Computed values

| Compound | Space group | System | Functional | Remark | Result | experiment |
|---|---|---|---|---|---|---|
| intermetallic Ir5Rh2Co7 | No. 156 | - | TPSS | - | electronic density of states near the Fermi level (within about 0.4 eV) 1.164 states/eV per atom; spin polarization ratio near the Fermi energy -14.46 %; largest local spin magnetic moment μ_spin 1.887 μ_B | - |
| intermetallic Rh3Ga4 | No. 166 | neutral V_Rh defect (11-fold site), periodic cell with 28 atoms | DFT-LDA | - | electronic density of states near the Fermi level (within about 0.4 eV) 0.421 states/eV per atom | - |
| triclinic bismuth niobate | - | - | DD-r²SCANH | - | theoretical largest energy gap near the Fermi level 4.290 eV; theoretical energy of the lowest unoccupied state relative to the highest occupied state 4.290 eV | band gap = 3.36 eV (powder, diffuse reflectance) |
| Ba6ZrO8 (barium zirconium oxide) | No. 139 | Sr_Ba defect, substituted fraction x = 1/12 | HSE12 | - | theoretical largest energy gap near the Fermi level 4.443 eV; theoretical energy of the lowest unoccupied state relative to the highest occupied state 4.443 eV | - |
| intermetallic SrIrRh2In4 | No. 12 | - | r²SCAN+SOC | - | electronic density of states near the Fermi level (within about 0.4 eV) 0.488 states/eV per atom | - |
| PSc5Se4 | No. 87 | - | r2SCAN meta-GGA | - | lattice constant a 8.624 angstrom; unit-cell edge length c 5.419 angstrom; density ρ 4.710 g/cc; ⟨d_NN⟩ 2.617 angstrom; closest atom–atom distance 2.517 angstrom | - |
| VAlO3 (vanadium aluminum oxide) | No. 11 | (100) surface, film 14.7 angstroms in thickness | vdW-DF2 | not the ground state | conduction band minimum below the vacuum level 4.72 eV | - |
| AuAlS2 | R-3m | - | optB88-vdW | - | electron effective mass m* 0.33 m₀ | - |
| Cd2GeSiP4 | I-4 | Sn substituting for P, 1 in 20 | DFT-LDA | doubtful: the moment doesn't fit the electron count, so bands are partly filled on this k-mesh | cell spin magnetic moment 0.613 μ_B; largest local spin magnetic moment μ_spin 0.268 μ_B | - |
| tetragonal rutile vanadium dioxide | - | Ge_O defect, substituted fraction x = 1/16 | r2SCAN meta-GGA | - | lattice constant a 4.650 angstrom; unit-cell edge length c 2.913 angstrom; average distance from the dopant site to its 3 nearest neighbors 1.855 angstrom; relative change in volume per atom 7.987 % | - |
| Y5BSe4 | I4/m | In substituting for Y (next to 2 B and 4 Se), 1 in 15 | r²SCAN+SOC | - | electronic density of states near the Fermi level (within about 0.4 eV) 0.376 states/eV per atom | - |
| Ge2Sb4S3Te5 | Cm | - | HSE06 hybrid DFT | - | theoretical energy of the lowest unoccupied state relative to the highest occupied state 0.091 eV | - |
| C2CdFeO6 | No. 148 | - | PBEsol0 | - | theoretical energy of the lowest unoccupied state relative to the highest occupied state 3.879 eV; largest local spin magnetic moment μ_spin 3.702 μ_B | - |
| CePdSb (cerium palladium antimonide) | No. 194 | Ag_Pd defect, dopant: Ag, 12.5% | DFT (PBEsol) | - | electronic density of states near the Fermi level (within about 0.4 eV) 2.830 states/eV per atom; cell spin magnetic moment 8.949 μ_B; largest local spin magnetic moment μ_spin 0.926 μ_B | - |
| Mg3ScAlSiO8 | Cm | - | MACE-MPA-0+D3(BJ) (machine-learned potential) | - | heat of formation -3.02 eV/atom | - |
| intermetallic Ni3Fe | No. 194 | (0001) surface, film 6.0 angstroms in thickness | r²SCAN+rVV10 | - | electron work function 5.19 eV | - |
| ZrPd2Sb | P63/mmc | As substituting for Sb, 1 in 8 | HSE12s | - | electronic density of states near the Fermi level (within about 0.4 eV) 0.437 states/eV per atom | - |
| HfNiP (hafnium nickel phosphide) | No. 187 | Fe_Ni defect, substituted fraction x = 1/12 | r²SCAN+rVV10 | - | electronic density of states near the Fermi level (within about 0.4 eV) 0.445 states/eV per atom | - |
| intermetallic SrAg3Ga2 | No. 191 | Sn_Ga defect, substituted fraction x = 1/12 | SG4 | doubtful: it includes the strain energy of another functional's geometry | substitutional energy 0.06 eV | - |
| Cu2GeLa2Sn | No. 187 | neutral V_La defect, relative to the pure elements, supercell of 24 atoms | DFT-LDA | doubtful: it includes the strain energy of another functional's geometry | E_f 4.31 eV | - |
| intermetallic Co2In3 | No. 164 | neutral In_i defect, In-rich case, periodic cell with 30 atoms | MACE-MPA-0 (machine-learned potential) | - | E_f 1.76 eV | - |
| Sc2Co2Si (scandium cobalt silicide) | No. 71 | (100) surface, film 7.5 angstroms in thickness | TM | - | electron work function 3.78 eV | - |
| CGe5 | No. 164 | neutral Ge_i defect, periodic cell with 36 atoms | HSE06 hybrid DFT | - | theoretical energy of the lowest unoccupied state relative to the highest occupied state 0.000 eV | - |
| intermetallic BaAu2Ga2 | No. 129 | - | optB88-vdW | - | electronic density of states near the Fermi level (within about 0.4 eV) 0.544 states/eV per atom | - |
| BrHSTl2 | - | (100) thin film, slab thickness of about 12 Å, indexed in the ordered cell, Tl atoms nearest the surface replaced with K | DFT (PBEsol) | - | theoretical band gap 2.00 eV | - |
| Ba3SrMg4 | P4/mmm | neutral Mg vacancy (14-fold site), 32-atom cell, from the pure elements | HSE06 hybrid DFT | doubtful: it includes the strain energy of another functional's geometry | E_f 0.58 eV | - |
| MnCo5 | Amm2 | - | SevenNet-l3i5 (machine-learned potential) | - | bulk modulus B 106 GPa | - |
| intermetallic TaNb2Mo5 | No. 139 | (100) surface, film 9.0 angstroms in thickness | r2SCAN meta-GGA | - | electronic density of states near the Fermi level (within about 0.2 eV) 0.733 states/eV per atom | - |
| CdHg3SeTe3 | No. 38 | neutral Se_i defect, periodic cell with 32 atoms | HSEsol+SOC | - | theoretical largest energy gap near the Fermi level 0.361 eV; theoretical energy of the lowest unoccupied state relative to the highest occupied state 0.361 eV | - |
| intermetallic La3Rh2In3 | No. 12 | (010) surface, film 4.8 angstroms in thickness | r2SCAN meta-GGA | - | electron work function 3.14 eV | - |
| CS3Sc4 | No. 139 | - | HSE06 hybrid DFT | doubtful: it includes the strain energy of another functional's geometry | heat of formation -1.75 eV/atom | - |
| intermetallic MgZrPdZn | No. 216 | (110) surface, film 4.6 angstroms in thickness | r²SCAN+SOC | - | specific surface energy 1.45 J/m² | - |